Task: estimate the PBE+D3(BJ) result for orthorhombic vanadium(III) oxychloride (space group Pmmn).
Answer: mean atomic volume 16.1 Å³/atom
Experimentally, it has a volume of 16.44 Å³/atom (diffraction).

Q: What does PET-OMat-S (machine-learned potential) give for orthorhombic Al₂GaP₂As (space group Imm2)?
A: The mean atomic volume is 21.7 Å³/atom.

Task: estimate the GGA-PBEsol result for tetragonal cupric oxide (space group P4₂/mmc).
Answer: mean atomic volume 10.7 Å³/atom
When CuO (C2/c) is measured, the volume is 10.13 Å³/atom (diffraction).

Q: What does MS2 give for orthorhombic bismuth selenobromide (space group Pnma)?
A: The mean atomic volume is 31.4 Å³/atom.